Computed values

With AFQMC on the volume (with the RPA's size correction), we obtain for LN-type zinc metastannate an auxiliary-field QMC bulk modulus B of 190 GPa, an AFQMC equilibrium volume of 11.18 Å³/atom and a relative AFQMC correction to the equilibrium volume of -0.5 %. Calculations on magnesium gallium selenide in I-4, No. 82 with AFQMC on the volume (with the RPA's size correction) yield an auxiliary-field QMC bulk modulus B of 38.8 GPa, an AFQMC equilibrium volume of 25.09 Å³/atom and a relative AFQMC correction to the equilibrium volume of -2.0 %. With AFQMC on the volume (with the RPA's size correction), we obtain for Ca$_{3}$BiP in Pm-3m, No. 221 an auxiliary-field QMC bulk modulus B of 42.2 GPa, an AFQMC equilibrium volume of 31.63 Å³/atom and a relative AFQMC correction to the equilibrium volume of 1.2 %. Calculations on scheelite-type strontium molybdate in I4$_{1}$/a, No. 88 with AFQMC on the volume (with the RPA's size correction) yield an auxiliary-field QMC bulk modulus B of 70.5 GPa, an AFQMC equilibrium volume of 14.50 Å³/atom and a relative AFQMC correction to the equilibrium volume of -0.8 %. When it is measured, the bulk modulus is 73 GPa and the volume is 14.64 Å³/atom (298 K, diffraction). With AFQMC on the volume (with the RPA's size correction), we obtain for 3C-SiC in F-43m an auxiliary-field QMC bulk modulus B of 226.6 GPa, an AFQMC equilibrium volume of 10.36 Å³/atom and a relative AFQMC correction to the equilibrium volume of 0.3 %. Experiment gives SiC (F-43m) a bulk modulus of 225 GPa (zinc blende (3C, beta), quoted earlier experiment) and a volume of 10.35 Å³/atom (diffraction). With AFQMC on the volume (with the RPA's size correction and r2SCAN+rVV10's curve), we obtain for CaCd$_{2}$As$_{2}$ in P-3m1, No. 164 an auxiliary-field QMC bulk modulus B of 60.2 GPa and an AFQMC equilibrium volume of 24.06 Å³/atom. When it is measured, the volume is 23.99 Å³/atom (diffraction). Calculations on perovskite KMgF3 in Pm-3m with AFQMC on the volume (with the RPA's size correction) yield an auxiliary-field QMC bulk modulus B of 74.5 GPa, an AFQMC equilibrium volume of 12.67 Å³/atom and a relative AFQMC correction to the equilibrium volume of 0.4 %. When KMgF3 (Pm-3m) is measured, the bulk modulus is 75.1 GPa (adiabatic) and the volume is 12.70 Å³/atom (diffraction). With AFQMC on the volume (with the RPA's size correction), we obtain for spinel cadmium gallate in Fd-3m, No. 227 an auxiliary-field QMC bulk modulus B of 183 GPa, an AFQMC equilibrium volume of 11.45 Å³/atom and a relative AFQMC correction to the equilibrium volume of 0.4 %. With AFQMC on the volume (with the RPA's size correction and r2SCAN's curve), we obtain for ScAlCO in P6$_{3}$mc, No. 186 an auxiliary-field QMC bulk modulus B of 190 GPa and an AFQMC equilibrium volume of 11.60 Å³/atom. Experiment gives ScAlCO (R-3m) a volume of 11.55 Å³/atom (293 K, diffraction). Calculations on TlSe-type thallium indium disulfide in I4/mcm, No. 140 with AFQMC on the volume (with the RPA's size correction) yield an auxiliary-field QMC bulk modulus B of 35.4 GPa, an AFQMC equilibrium volume of 25.20 Å³/atom and a relative AFQMC correction to the equilibrium volume of -3.6 %. In experiments on TlInS2 (P63/mmc), the volume is 23.63 Å³/atom (diffraction). Calculations on lithium zinc thiophosphate in I-4, No. 82 with AFQMC on the volume (with the RPA's size correction) yield an auxiliary-field QMC bulk modulus B of 34.3 GPa, an AFQMC equilibrium volume of 20.98 Å³/atom and a relative AFQMC correction to the equilibrium volume of -1.7 %. Experiment gives it a volume of 20.96 Å³/atom (diffraction). Calculations on AgAsO$_{2}$ in C2, No. 5 with AFQMC on the volume (with the RPA's size correction) yield an auxiliary-field QMC bulk modulus B of 46.4 GPa, an AFQMC equilibrium volume of 16.79 Å³/atom and a relative AFQMC correction to the equilibrium volume of 0.7 %. Calculations on CsAg2Cl3 in Immm with AFQMC on the volume (with the RPA's size correction) yield an auxiliary-field QMC bulk modulus B of 29.6 GPa, an AFQMC equilibrium volume of 27.66 Å³/atom and a relative AFQMC correction to the equilibrium volume of 0.6 %. With AFQMC on the volume (with the RPA's size correction and r2SCAN+rVV10's curve), we obtain for Al2S3 in Imm2 an auxiliary-field QMC bulk modulus B of 37.9 GPa and an AFQMC equilibrium volume of 21.39 Å³/atom. Calculations on beta-Al2TiO5 in Cmcm with AFQMC on the volume (with the RPA's size correction) yield an auxiliary-field QMC bulk modulus B of 201 GPa, an AFQMC equilibrium volume of 10.19 Å³/atom and a relative AFQMC correction to the equilibrium volume of 0.4 %. Calculations on Y$_{2}$TiWO$_{8}$ in C2, No. 5 with AFQMC on the volume (with the RPA's size correction) yield an auxiliary-field QMC bulk modulus B of 152.8 GPa, an AFQMC equilibrium volume of 11.85 Å³/atom and a relative AFQMC correction to the equilibrium volume of -1.0 %. Calculations on Ga$_{2}$GeSe in I-42d, No. 122 with AFQMC on the volume (with the RPA's size correction) yield an auxiliary-field QMC bulk modulus B of 71.8 GPa, an AFQMC equilibrium volume of 23.46 Å³/atom and a relative AFQMC correction to the equilibrium volume of -1.2 %. Calculations on cubic spinel zinc germanate with AFQMC on the volume (with the RPA's size correction) yield an auxiliary-field QMC bulk modulus B of 197 GPa, an AFQMC equilibrium volume of 10.41 Å³/atom and a relative AFQMC correction to the equilibrium volume of 0.9 %. Measurements on Zn2GeO4 (R-3) find a bulk modulus of 117.8 GPa (powder, 295 K, synchrotron X-ray diffraction in a diamond anvil cell) and a volume of 13.41 Å³/atom (diffraction). With AFQMC on the volume (with the RPA's size correction), we obtain for RbLiCdO$_{2}$ in C2/m, No. 12 an auxiliary-field QMC bulk modulus B of 55.2 GPa, an AFQMC equilibrium volume of 16.13 Å³/atom and a relative AFQMC correction to the equilibrium volume of -0.6 %. With AFQMC on the volume (with the RPA's size correction), we obtain for aluminum monoxycarbide in R-3m, No. 166 an auxiliary-field QMC bulk modulus B of 199 GPa, an AFQMC equilibrium volume of 10.00 Å³/atom and a relative AFQMC correction to the equilibrium volume of 1.0 %. With AFQMC on the volume (with the RPA's size correction and r2SCAN's curve), we obtain for CdAsP in I212121 an auxiliary-field QMC bulk modulus B of 48 GPa and an AFQMC equilibrium volume of 23.35 Å³/atom. Calculations on CaSnF6 in Fm-3m with AFQMC on the volume (with the RPA's size correction) yield an auxiliary-field QMC bulk modulus B of 68.8 GPa, an AFQMC equilibrium volume of 18.57 Å³/atom and a relative AFQMC correction to the equilibrium volume of -0.7 %. Calculations on Ag$_{2}$BeSiSe$_{4}$ in I-4, No. 82 with AFQMC on the volume (with the RPA's size correction) yield an auxiliary-field QMC bulk modulus B of 64.5 GPa, an AFQMC equilibrium volume of 21.98 Å³/atom and a relative AFQMC correction to the equilibrium volume of -1.6 %.